When Nb2CrSe4 in C2/m is calculated with DFT-PBEsol (remark: doubtful), the volume is 17.9 Å³/atom. In experiments on Nb2CrSe4 (C2/m), the volume is 19.17 Å³/atom (diffraction).
We ran DFT-PBEsol on ordered Hf$_{0.25}$Zr$_{0.25}$Ti$_{0.5}$O$_{2}$ in Pm, no. 6 (+2% strain applied along the [001] axis) and found that its mean electron effective mass is 1.01 m_e.
When ordered Ga$_{0.125}$Al$_{0.875}$N in P3m1, no. 156 ((0001)-plane biaxial strain: -2.25%) is calculated with SevenNet-l3i5 (machine-learned potential), the volume is 10.4 Å³/atom.
We ran HSE06@PBE on Ba$_{2}$MgCl$_{4}$I$_{2}$ in I4/mmm, no. 139 (at 0.5 GPa) and found that its computed band gap is 4.60 eV.
We ran GFN1-xTB (tight binding) on a sheet of NbSe$_{2}$ and found that its lowest optical phonon at the zone centre (negative if imaginary) is 110.9 cm⁻¹.
When LiCuH$_{2}$ in P4/mmm, no. 123 is calculated with DFT-PBEsol, the formation energy is -0.13 eV/atom.
When ordered Hf$_{0.5}$Zr$_{0.5}$H$_{2}$ in Fd$\bar{3}$m, no. 227 is calculated with DFT (r2SCAN), the density is 8.480 g/cm³, the mean distance to the nearest neighbour is 2.044 Å and the lattice constant a is 9.501 Å.
When LiSbO2 in C2/c is calculated with SevenNet-l3i5 (machine-learned potential), the formation energy is -1.27 eV/atom.
When ordered Sc$_{0.75}$In$_{0.25}$N in P4/mmm, no. 123 is calculated with PET-MAD-S 1.6 (machine-learned potential), the volume is 11.6 Å³/atom.
We ran mBJ on orthorhombic ZnSiN$_{2}$ (remark: doubtful) and found that its hole mass (harmonic mean over directions) is 1.443 m_e.
We ran DFT-PBE on TiHf$_{2}$NbSi$_{4}$ in Pmmm, no. 47 and found that its density of states within about 0.2 eV of the Fermi level is 0.518 states/eV per atom.
We ran DFT-PBEsol on TiSi$_{3}$O$_{8}$ in P$\bar{4}$m2, no. 115 (remark: doubtful) and found that its hole mass (harmonic mean over directions) is 1.534 m_e.